MnP-type IrSi (Pnma): theory against experiment

Thermal expansion at 300 K: calculated: PBEsol 10.77 10⁻⁶/K | lab: 9.69 10⁻⁶/K (powder, 298 to 1373 K, high-temperature X-ray diffraction)